Calculated properties

| compound | space group | system | method | remark | result | experimental value |
|---|---|---|---|---|---|---|
| TiP-type MoC | - | - | LDA | - | near-Fermi-level density of states (DOS, window half-width ≈ 0.2 eV) 0.354 states/eV per atom | - |
| CsAu3Se2 | P-3m1 | - | HSE06@PBE | - | theoretical minimum direct band gap 3.105 eV | - |
| B4NP3 | Pmm2 | - | GFN1-xTB (tight binding) | - | conduction-band effective mass 0.67 m0 | - |
| PbCdS2 | P3m1 | at 3 GPa | PBEsol | - | conduction-band effective mass 0.37 m0 | - |
| NaOH | P21/m | - | PBE+D3(BJ) | - | theoretical minimum direct band gap 3.419 eV | - |
| AgLiO | P4/mmm | - | PBE | without LO-TO splitting | maximum zone-center phonon frequency (no LO-TO splitting) 540 1/cm | - |
| TiYAl2O6 | P-3m1 | +6.75% shear strain between [1-100] and [0001] | PBE | doubtful: the average over energy may be far from the value at the Fermi level itself, and can even change the other way | near-Fermi-level density of states (DOS, window half-width ≈ 0.2 eV) 0.256 states/eV per atom | - |
| Y4MnCuTi2O12 | P-1 | -4.5% biaxial strain in the (001) plane | PBE | - | d_max from Mn to its first coordination shell 2.141 angstrom; εzz (z normal to the (001) plane) 5.501 % | - |
| GeBiSbSe4 | I-4m2 | - | PET-OMat-S (machine-learned potential) | - | cell volume per atom 27.4 Å3/atom | - |
| Cd3SbAs | Cmme | - | r2SCAN | - | theoretical energy gap 0.00 eV | - |
| HfTiZr2O8 | P-1 | +3% biaxial strain in the (001) plane, other dimensions held | PBEsol | - | E_strain 28.44 meV/atom; mean in-plane stress (negative in compression) 12.17 GPa | - |
| MnMoGe2 | P2_1 | +2% biaxial strain in the (001) plane | PBE | - | theoretical energy gap 0.00 eV | - |
| Sc4InAl2N7 | R3m | - | PBE | - | theoretical energy gap 0.81 eV | - |
| Ge3C | P-4m2 | - | PET-OMAD-S (machine-learned potential) | - | formation energy per atom 0.48 eV per atom | - |
| CuTe2I | P21/c | - | PBE+D3(BJ) | doubtful: it relaxed to a cell whose proportions differ from the given one's by over 8% | cell volume per atom 29.4 Å3/atom | volume 30.99 Å³/atom (diffraction) |
| alpha-WO3 | P4/nmm | - | GW (G₀W₀@PBE) | - | theoretical minimum direct band gap 1.192 eV | WO3 (P21/c): smallest direct gap 3.5 eV (direct optical gap, photoelectrochemical) |
| BaSrZr2O6 | Amm2 | - | rigid-ion Morse (force field) | doubtful | arithmetic mean of the Voigt and Reuss shear moduli 101.7 GPa; Young's modulus E in the Hill approximation 256.8 GPa; polycrystalline Poisson's ratio ν (Hill average) 0.263; speed of sound (longitudinal, polycrystalline) 7.427 km s⁻¹; vt (polycrystal) 4.210 km s⁻¹; θD from the mean sound velocity 570.6 K | - |
| RuNi3Ge3Si | Pm | +2.4% biaxial strain in the (001) plane | SevenNet-0 (machine-learned potential) | doubtful: it relaxed to a cell whose proportions differ from the given one's by over 8% | cell volume per atom 13.8 Å3/atom | - |
| CoPt2NiAl4 | Amm2 | +3% biaxial strain in the (001) plane | r2SCAN | - | near-Fermi-level density of states (DOS, window half-width ≈ 0.2 eV) 0.510 states/eV per atom; E_strain 21.09 meV/atom; mean in-plane stress (negative in compression) 8.218 GPa | - |
| HfSnP2Cl2 | Pm | - | MACE-MPA-0 (machine-learned potential) | doubtful: it includes the strain energy of another functional's geometry | formation energy per atom -0.73 eV per atom | - |
| InS | - | sheet, +1.5% uniaxial strain in its plane, at right angles to a shortest lattice vector, other dimensions held | PBE+SOC | - | E_vac − E_CBM 4.20 eV | - |
| Ag8SbAs3 | Amm2 | on the lattice of Cu8SbAs3 | PBE | - | near-Fermi-level density of states (DOS, window half-width ≈ 0.4 eV) 0.274 states/eV per atom | - |
| NbVSi2 | Pmmm | - | PBE | - | cell volume per atom 14.5 Å3/atom | - |
| AgCd | Pm-3m | - | MACE-MPA-0 (machine-learned potential) | without LO-TO splitting | maximum zone-center phonon frequency (no LO-TO splitting) 121 1/cm | - |